| formula | space group | case | functional | remark | result | measured |
|---|---|---|---|---|---|---|
| TaWMo2Si2Ge6 | Imm2 | - | PBEsol | - | average DOS within approximately ±0.4 eV of the Fermi level 0.299 states/eV per atom | - |
| C24H12Cl4N4O2S8 | P-1 | at 6 GPa | rVV10 | - | average DOS within approximately ±0.4 eV of the Fermi level 0.068 states/eV per atom | - |
| RuCoNi2Si8 | R-3m | - | r²SCAN | - | average DOS within approximately ±0.4 eV of the Fermi level 0.247 states/eV per atom | - |
| Ta2CN | P-3m1 | - | PBEsol | - | average DOS within approximately ±0.4 eV of the Fermi level 0.342 states/eV per atom | - |
| In4Al2N3Sb3 | P3m1 | - | r2SCAN+rVV10 | - | average DOS within approximately ±0.4 eV of the Fermi level 0.332 states/eV per atom | - |
| L10 CoPt | - | spins 120° spiral | PBEsol | - | average DOS within approximately ±0.4 eV of the Fermi level 1.826 states/eV per atom; maximum local spin moment 1.475 μB | CoPt (P4/mmm): ordered moment 1.7 μB (for Co, on a powder) |
| Ta2NbWSe8 | Pmm2 | - | LAK | - | average DOS within approximately ±0.4 eV of the Fermi level 0.498 states/eV per atom | - |
| Y5ScSb6 | C2/m | -1.5% biaxial strain in the (001) plane | HLE17 | - | average DOS within approximately ±0.4 eV of the Fermi level 0.128 states/eV per atom | - |
| Zn7CuO8 | P4/mmm | +2% biaxial strain in the (110) plane | PBEsol | - | average DOS within approximately ±0.4 eV of the Fermi level 0.137 states/eV per atom; near-E_F spin polarization -12.16 %; maximum local spin moment 0.261 μB; E_strain 6.752 meV per atom; mean in-plane normal stress in the tension-positive convention 5.548 GPa | - |
| Ta5WRu6 | Immm | - | HSEsol | - | average DOS within approximately ±0.4 eV of the Fermi level 0.390 states/eV per atom | - |
| CuGeSiP3 | Cm | -0.75% biaxial strain in the (100) plane | HSE06 | - | average DOS within approximately ±0.4 eV of the Fermi level 0.069 states/eV per atom | - |
| La2Cu2O5 | Pbam | +1.6% biaxial strain in the (100) plane | PBEsol | - | average DOS within approximately ±0.4 eV of the Fermi level 0.245 states/eV per atom; E_strain 3.596 meV per atom; mean in-plane normal stress in the tension-positive convention 2.983 GPa | - |
| Sn3Si3C4Ge2 | P3m1 | - | r²SCAN | - | average DOS within approximately ±0.4 eV of the Fermi level 0.122 states/eV per atom | - |
| Mn2B | Fddd | - | r²SCAN | - | average DOS within approximately ±0.4 eV of the Fermi level 0.934 states/eV per atom | - |
| IrRhZnAl | P4222 | - | r²SCAN | doubtful | average DOS within approximately ±0.4 eV of the Fermi level 0.285 states/eV per atom | - |
| FeBi2O6 | Pnnm | at 5 GPa | PBEsol | - | average DOS within approximately ±0.4 eV of the Fermi level 0.353 states/eV per atom; near-E_F spin polarization -25.16 %; maximum local spin moment 1.583 μB | - |
| Mn3Se4 | Fd-3m | - | optPBE-vdW | not the ground state | average DOS within approximately ±0.4 eV of the Fermi level 0.670 states/eV per atom; near-E_F spin polarization 24.51 %; maximum local spin moment 4.140 μB | - |
| BaAg2CuF8 | I-4 | at 5 GPa | PBEsol | - | average DOS within approximately ±0.4 eV of the Fermi level 0.287 states/eV per atom; near-E_F spin polarization 30.96 %; maximum local spin moment 0.511 μB | - |
| MnFeCu2Te4 | P-42m | - | BEEF-vdW | - | average DOS within approximately ±0.4 eV of the Fermi level 0.590 states/eV per atom; maximum local spin moment 3.504 μB | - |
| Zr4ZnCdN | P-1 | - | r²SCAN | - | average DOS within approximately ±0.4 eV of the Fermi level 0.700 states/eV per atom | - |
| Sn4SbAs2 | C2 | - | HSE06 | - | average DOS within approximately ±0.4 eV of the Fermi level 0.368 states/eV per atom | - |
| Cu2STe | R3m | at 1.5 GPa | r²SCAN | - | average DOS within approximately ±0.4 eV of the Fermi level 0.698 states/eV per atom | - |
| SrIr2In9 | P6/mmm | - | vdW-DF-cx | - | average DOS within approximately ±0.4 eV of the Fermi level 0.315 states/eV per atom | - |
| MnFeCo2Ni6 | P21/m | - | PBEsol | - | average DOS within approximately ±0.4 eV of the Fermi level 1.082 states/eV per atom; near-E_F spin polarization -39.05 %; maximum local spin moment 3.009 μB | - |